Computed values

Formula, Symmetry, Case, Theory, Remark, Result, measured
Pb2SeS, "P4/mmm, No. 123", +1.5% shear strain between [001] and [110], HSE06, -, calculated smallest direct gap 0.671 eV; energy relative to the unstrained cell 0.394 meV/atom; shear stress 0.300 GPa, "unstrained PbS0.5Se0.5 (alloy, Fm-3m): band gap 0.33 eV (300 K)"
Na2ScAsSe2S2, P2/m, on the lattice of Na2ScSbSe2S2, PBEsol, -, hole mass (harmonic mean over directions) 0.365 m_e, -
Fe13Ge3, "Pm-3m, No. 221", "+1.5% biaxial strain in the (001) plane, other dimensions held", r2SCAN, -, density of states within about 0.4 eV of the Fermi level 0.632 states/eV per atom; spin polarisation near the Fermi level -44.73 %; largest spin moment on one atom 2.902 μB, -
SrCa3Ir2Ag2N2, Cmmm, -, HSE06, doubtful: it includes the strain energy of another functional's geometry, energy relative to the Fmmm order -9.539 meV/atom, -
Al2Se3, "I41md, No. 109", -, PET-OMAD-S (machine-learned potential), -, elastic constant C44 19.92 GPa; Poisson's ratio (Hill average) 0.213; longitudinal speed of sound in a polycrystal 3.786 km/s; transverse speed of sound in a polycrystal 2.287 km/s; elastic Debye temperature 250.0 K, -
Mg2NiAg, "Fm-3m, No. 225", -, HSE06, -, density of states within about 0.2 eV of the Fermi level 0.340 states/eV per atom; mean Fermi velocity 10.30 10⁵ m/s; shear modulus (Hill average) 29.84 GPa; Young's modulus (Hill average) 79.26 GPa; elastic constant C11 93.95 GPa; elastic constant C12 68.31 GPa, -
La4AgZn2Al, C2/m, R-3m order, PBEsol, -, density of states within about 0.4 eV of the Fermi level 0.925 states/eV per atom, -
Ni2Cu2InSb, "P-6m2, No. 187", -, HSE06, -, volume 14.4 Å³ per atom, -
Hf3NiO, "Cmcm, No. 63", -, HSE06, -, density of states within about 0.2 eV of the Fermi level 0.441 states/eV per atom, -
MoCo3, "P4/mmm, No. 123", -, LDA, -, density of states within about 0.2 eV of the Fermi level 1.188 states/eV per atom; spin polarisation near the Fermi level -35.27 %; largest spin moment on one atom 1.537 μB, -
CaCd3Se2Te2, "P3m1, No. 156", -, MS0, -, hole mass (harmonic mean over directions) 0.324 m_e, -
MnNi6In, P4/mmm, on the lattice of MnPd6In, MS2, -, net magnetic moment 0.92 μB per atom, -
GaN, "R3m, No. 160", -, PBEsol, -, hole mass (harmonic mean over directions) 0.388 m_e, "GaN (hexagonal, P63mc): hole mass 0.8 m_e (300 K)"
ZnGaAlS4, "I-4, No. 82", at 2 GPa, r2SCAN, doubtful, mean electron effective mass 0.45 electron masses, -
Ba3Ge4, Immm, at 3 GPa, r2SCAN, -, volume 28.6 Å³ per atom, Ba3Ge4 (Cmmm) at ambient pressure: volume 31.12 Å³/atom (diffraction)
CoIr2Pd2, "I4/mmm, No. 139", -, MACE-MPA-0 (machine-learned potential), -, formation energy 0.06 eV per atom, -